DFT results

KSbO3-type Bi3Cr3O11 by r2SCAN+U => formation energy -1.7 eV per atom
Cs2RbCaCl5 (Pmc2_1), non-spin-polarized by r2SCAN+rVV10 => volume 36 Å³ per atom
LiCoGaH5 (P4/nmm) by r2SCAN meta-GGA => density 4.12 g/cm³, cohesive energy 2.71 eV/atom
Ca2MnIrO6 (P2_1/c) by r2SCAN meta-GGA => largest atomic moment 2.64 μB, magnetisation 0.21 T, size of the spin polarisation at Fermi level 100 %
cubic europium(II) fluoride by r2SCAN+rVV10 => density 6.55 g/cm³, cohesive energy 5.52 eV/atom, states at Fermi level 0.064 per eV per atom; vs experimental value: density = 6.5 g/cm³ (cubic)
LiMgMn6O8 (Fm-3m), double counting: following, kelvin: 600 by PBEsol+DMFT at 600 K => magnetic ions' share of the states at the poorer edge of the gap by DMFT, taken as 0 if there is no gap or a wide band sets it 0.0 %, mean lasting moment of the Mn atoms by DMFT 4.7 μB
SrThB4C4 (P4/m), no spin by r2SCAN meta-GGA => formation energy -0.4 eV per atom
silver thioantimonite (Cc) by r2SCAN+rVV10 => volume 22 Å³ per atom; vs experimental value: Ag3SbS3 (R3c): volume = 21.91 Å³/atom (diffraction)
EuRh5InAs2 (P4/mmm) by DFT (PBE) => density 10.01 g/cm³, cohesive energy 4.89 eV/atom, states at Fermi level 0.94 per eV per atom
FeRhO3 (R-3) by r2SCAN+rVV10 => lead of parallel spins over the best other order -153 meV per magnetic atom
Li3Fe3Sb2O12 (P1) by r2SCAN meta-GGA (remark: the magnetic order is undecided) => largest atomic moment 3.79 μB, magnetisation 0.17 T, lead of parallel spins over the best other order -110 meV per magnetic atom
PNH3Cl3 (P-1) by r2SCAN+D4 => magnetic moment 0.0 μB per atom
Tl2AgBSe4 (P-1) by r2SCAN+rVV10 => volume 25 Å³ per atom
Li4Tl2BiSb (P4/mmm) by DFT (PBE) => formation energy -0.4 eV per atom
Tl2TiO3 (Pnma) by r2SCAN meta-GGA => magnetic moment 0.0 μB per atom
Cs2TlCuF6 (Cmmm) by r2SCAN+rVV10 => magnetic moment 0.0 μB per atom